Within r2SCAN+rVV10, ThCr2Si2-type Zn2BaAs2 is found to have a shear modulus of 30 GPa and a Young's modulus of elasticity of 77 GPa. orthorhombic ZnNiBa2 (Amm2) was studied in r²SCAN, where its shear modulus equals 8 GPa and its Young's modulus of elasticity equals 18 GPa. monoclinic Ta2SeS2 (P21/m) was studied in r²SCAN, where its shear modulus equals 51 GPa and its Young's modulus of elasticity equals 128 GPa. defect chalcopyrite Ga2CdS4 (I-4) was studied in r2SCAN+rVV10, where its shear modulus equals 23 GPa and its Young's modulus of elasticity equals 60 GPa. PtTe5 (P-3m1) was studied in r²SCAN, where its shear modulus equals 14 GPa and its Young's modulus of elasticity equals 34 GPa. Within r²SCAN, Fe7Ga3 (C2/m) is found to have a shear modulus of 50 GPa and a Young's modulus of elasticity of 135 GPa. tetragonal Al2Fe2LaB (P4/mmm) was studied in r²SCAN, where its shear modulus equals 77.6 GPa and its Young's modulus of elasticity equals 184 GPa. orthorhombic Pd4SrSi (Pnma) was studied in r²SCAN, where its shear modulus equals 35 GPa and its Young's modulus of elasticity equals 94 GPa. Within r²SCAN, hexagonal PdV2C (P63/mmc) is found to have a shear modulus of 99 GPa and a Young's modulus of elasticity of 259 GPa. cubic FeN (F-43m) was studied in r2SCAN+rVV10, where its shear modulus equals 60 GPa and its Young's modulus of elasticity equals 161 GPa. FeRh6B3 (Cmc21) was studied in r²SCAN, where its shear modulus equals 73 GPa and its Young's modulus of elasticity equals 199 GPa. Within r²SCAN, Na5InCl8 (Cmmm) is found to have a shear modulus of 11 GPa and a Young's modulus of elasticity of 27 GPa. Within r2SCAN+U, tetragonal MnZnMg6O8 (P4/mmm) is found to have a shear modulus of 114 GPa and a Young's modulus of elasticity of 278 GPa. monoclinic AlLiAs2O7 (C2) was studied in r2SCAN+rVV10, where its shear modulus equals 52 GPa and its Young's modulus of elasticity equals 137 GPa. Within r²SCAN, monoclinic ordered Hf0.5Zr2.5N2 (C2/m) is found to have a shear modulus of 95 GPa and a Young's modulus of elasticity of 246 GPa. cubic ReMoTa2 (Fm-3m) was studied in r²SCAN, where its shear modulus equals 123 GPa and its Young's modulus of elasticity equals 321 GPa. Within r²SCAN, hexagonal AlTiZr (P63/mmc) is found to have a shear modulus of 68 GPa and a Young's modulus of elasticity of 170 GPa. Within r²SCAN, tetragonal Zr21S8 (I4/m) is found to have a shear modulus of 57 GPa and a Young's modulus of elasticity of 149 GPa. Within r²SCAN, Ca2ScTaO6 (P21/c) is found to have a shear modulus of 98 GPa and a Young's modulus of elasticity of 247 GPa. L21 AlMnCu2 was studied in r²SCAN, where its shear modulus equals 54 GPa and its Young's modulus of elasticity equals 143 GPa. As measured, it has a shear modulus of 50.9 GPa (300 K, Hill average of the elastic constants measured by Michelutti et al.) and a Young's modulus of 132.2 GPa (300 K, Hill average of the elastic constants measured by Michelutti et al.). orthorhombic Mo3Ti3B4 (Amm2) was studied in r²SCAN, where its shear modulus equals 183 GPa and its Young's modulus of elasticity equals 442 GPa. Within r2SCAN+rVV10, orthorhombic Ge3Se4 (P212121) is found to have a shear modulus of 14 GPa and a Young's modulus of elasticity of 33 GPa. orthorhombic Li2KBO3 (Pnma) was studied in r²SCAN, where its shear modulus equals 23 GPa and its Young's modulus of elasticity equals 59 GPa. Li4SrP2 (R-3m) was studied in r²SCAN, where its shear modulus equals 38 GPa and its Young's modulus of elasticity equals 89 GPa.